Simulation summary

Task: estimate the LDA result for graphite (carbon) (#194).
Answer: volume 8 Å³ per atom
When it is measured, the volume is 8.82 Å³/atom (diffraction).

Task: estimate the PET-OMat-S (machine-learned potential) result for CsCl-type CoSi (Pm-3m) (+1.2% biaxial strain in the (111) plane).
Answer: volume 11 Å³ per atom

Q: What does CHGNet 0.3.0 (machine-learned potential) give for millerite (NiS) (R3m)?
A: The volume is 14 Å³ per atom.
Experimentally, NiS (R3m) has a volume of 13.96 Å³/atom (diffraction).

Task: estimate the PBE+D3(BJ) result for Y2Bi2NCl (P3m1).
Answer: volume 24 Å³ per atom

Q: What does optB86b-vdW give for Ge$_5$Si (#44) (+0.75% biaxial strain in the (001) plane)?
A: The volume is 23 Å³ per atom.

Q: What does PBEsol give for ScMn$_6$Sn$_6$ (#191) (spins ferromagnetic)?
A: The volume is 17 Å³ per atom.

Q: What does r2SCAN give for MgZn$_3$O$_4$ (#9) (-3% biaxial strain in the (001) plane)?
A: The volume is 12 Å³ per atom.

Q: What does MACE-MPA-0 (machine-learned potential) give for Ni (Fm-3m)?
A: The volume is 11 Å³ per atom.
In the lab, it shows a volume of 10.94 Å³/atom (diffraction).